OScZn (space group P4/mmm, No. 123) was studied in r²SCAN (remark: the magnetic order is undecided), where its largest atomic moment equals 0.10 μB, its magnetisation equals 0.02 T and its size of the spin polarisation at Fermi level equals 20 %.

cubic perovskite SrCoO3 (space group Pm-3m) was studied in r²SCAN, where its largest atomic moment equals 2.28 μB, its magnetisation equals 0.64 T, its size of the spin polarisation at Fermi level equals 62 % and its lead of parallel spins over the best other order equals 35 meV per magnetic atom. In the lab, it shows an ordered moment of 2.5 μB (cubic perovskite, single crystal, for Co, high-pressure synthesis) and a saturation moment per atom of 0.5 μB (cubic perovskite).

Within r2SCAN+rVV10, Mn3P4RuTi (space group P2_1/m, No. 11) is found to have a largest atomic moment of 2.73 μB, a magnetisation of 0.00 T, a size of the spin polarisation at Fermi level of 0.00 % and a lead of parallel spins over the best other order of -69 meV per magnetic atom.

Lu2MoO5 (space group Cmcm) was studied in r²SCAN, where its largest atomic moment equals 0.59 μB, its magnetisation equals 0.00 T and its size of the spin polarisation at Fermi level equals 0.00 %.